Calculated properties

Formula; Symmetry; Case; Functional; Volume per atom [Å^3/atom]; expt.
Zr4ON3; Cmmm; -; r2SCAN meta-GGA; 12.1; -
O11 Ru4 Sr4; Pm, #6; -; r2SCAN meta-GGA; 12.8; -
Cu1 Pd1 Te4; P2/m, #10; -; r2SCAN meta-GGA; 24.6; -
double perovskite Sr2MgWO6; I4/m, #87; -; r2SCAN meta-GGA; 12.3; -
Ga4 O8 Ti1; C2/m, #12; -; r2SCAN meta-GGA; 11.2; -
Hf1 O8 Sr6; Fm-3m, #225; -; r2SCAN0; 17.1; -
Al2 Gd3 Pd6; Im-3m, #229; -; r2SCAN meta-GGA; 19.3; -
Mg1 Te1; F-43m, #216; -; r2SCAN meta-GGA; 33.8; Mg1 Te1 (P63mc): volume 33.00 Å³/atom (diffraction)
CaMn2O4 marokite; -; -; r2SCAN+U; 10.9; volume 10.64 Å³/atom (2 K, diffraction)
Pb2Mg(BO3)2; C2/m; -; r2SCAN meta-GGA; 11.8; -
Fe4 Ge4 Zr3; Immm, #71; -; r2SCAN meta-GGA; 15.7; -
Fe2 Si2 Zr1; I4/mmm, #139; non-spin-polarized; r2SCAN meta-GGA; 13.6; -
LaPd2Ga3; P6/mmm; -; r2SCAN meta-GGA; 18.3; volume 18.29 Å³/atom (diffraction)
Ca7 Ga3 N2; Cmmm, #65; -; DFT (PBEsol); 22.5; -
Sn15SiH64; P1; -; rev-vdW-DF2; 16.1; -
Ta5Ga2Ge; I4/mcm; -; r2SCAN meta-GGA; 16.6; -
ordered Bi2Te1.5S1.5; Cm, #8; -; optB86b-vdW; 30.4; -
S1 Sb4 Te2; R-3m, #166; -; r2SCAN meta-GGA; 32.2; -
Ca1 Ge1 N1; P-3m1, #164; -; r2SCAN meta-GGA; 18.3; -
Al7 Cu5 Pu1; Imm2, #44; -; r2SCAN meta-GGA; 14.7; -
Fe2Pd6Cu; Fmmm; -; r2SCAN meta-GGA; 14.1; -
Ni6 Sb1 Ti1; P4/mmm, #123; -; r2SCAN meta-GGA; 12.0; -
Co17 Ge7 O32; P-43m, #215; -; HSE06 hybrid DFT; 10.3; -
Ca3 Cl3 N1; P21/m, #11; -; r2SCAN meta-GGA; 22.4; -
B3 Co17 Si6 W1; Amm2, #38; non-spin-polarized; r2SCAN meta-GGA; 10.0; -
Ta2 Te3; C2/m, #12; -; r2SCAN+rVV10; 26.6; volume 25.83 Å³/atom (diffraction)
Sc3AlSi2; Cmcm; -; r2SCAN+rVV10; 18.9; -
Ag24 As1 O32 P7; I23, #197; -; r2SCANh; 13.7; -
Cu1 K1 Pd1 S5; P21/m, #11; -; r2SCAN+rVV10; 20.7; -
Ge1 In7 P8 S8 Zn8; R3m, #160; -; B3LYP; 23.9; -
NbN; Fm-3m; -; r2SCAN meta-GGA; 10.7; volume 10.57 Å³/atom (diffraction)
As1 Mg2 P3 Si2; C2, #5; -; r2SCAN meta-GGA; 21.4; -